DFT results

crystal & symmetry & case & experiment & functional & remark & result \\
\hline
Na6WP4 & P63mc & - & - & r2SCAN's bands fitted to HSE06's (with spin-orbit coupling) & - & energy gap Eg of the band structure used, at the HSE06+SOC level 1.80 eV \\
Cu8SiS6 & Pmn21 & - & - & r²SCAN & - & volume per atom 15.4 Å³/atom \\
B₄CrTi & P6/mmm & - & - & r²SCAN & - & G 222 GPa; elastic modulus 512 GPa \\
BYF (BaY₂F₈) & C2/m & - & - & TASK & - & calculated Eg,dir^TASK − Eg,fund^TASK 0.09 eV \\
SrIn2O4 & Pnma & - & static permittivity = 12.3 (polycrystal, 96.5% dense, microwave dielectric measurement) & r2SCANh & - & static dielectric constant ε0 12.9 \\
HfO₆Pb₂Zr & Cm & - & - & HSE06 & - & valence-band Nv*K* at the HSE06 level 1.1; HSE06 hole effective mass along the lightest direction 0.38 m_0; HSE06 hole effective mass along the heaviest direction 1.02 m_0; smallest HSE06 direct gap between the top two valence bands near the band edge 0.15 eV; assured p-type complexity factor at the HSE06 level 1.1; assured hole density-of-states effective mass (HSE06) 0.67 m_0 \\
Bi₂O₅S & P1 & (101) surface & - & r²SCAN & may be polar & surface energy σ 0.56 J m-2 \\
Zr6MnBi2 & P-62m & - & - & r2SCAN+rVV10 & - & D_calc 8.40 g/cm3; energy relative to competing phases -30 meV per atom; cohesive energy of the solid 5.30 eV per atom; density of states at the Fermi level 0.52 per eV per atom \\
HgS₃Sn & C222₁ & - & - & r²SCAN & - & magnetic moment 0.00 Bohr magnetons per atom \\
F₆MgNi & R-3 & - & - & r2SCAN+U & - & magnetic moment 0.00 Bohr magnetons per atom \\
CdInSbTe & R3m & - & - & DD-r2SCANH with spin-orbit coupling & - & Eg^dir − Eg (DD-r2SCANH) 0.00 eV \\
LiTiGa6 & P4/mmm & spin-orbit: if heavy & - & r²SCAN & - & r2SCAN resistivity of a square wire of width 8 nm at 300 K, including any spin-orbit correction 35.4 μΩ-cm \\
B₂KO₆Sb & Cc & - & - & HSE06 & - & calculated band gap Eg 5.02 eV \\
LaZrO2N & Pnma & - & band gap = 2.8 eV & HSE06 & - & calculated smallest direct band-gap energy Eg,dir 2.84 eV \\
PbCl2-type barium bromochloride & Pnma & - & BaBrCl (Pnma): density = 4.5 g/cm³ (Eu-doped) & r2SCAN+rVV10 & - & D_calc 4.33 g/cm3; energy relative to competing phases 82 meV per atom; cohesive energy of the solid 4.42 eV per atom \\
In₂NiSn₄Y₂ & Cmmm & - & - & r²SCAN & - & clean-limit coherence length (r2SCAN) 3030 nm; clean-limit London penetration depth (r2SCAN) 52 nm; λ⟨ω²⟩ (r2SCAN) 73 meV²; r2SCAN logarithmically averaged phonon energy ħω_log 11.7 meV \\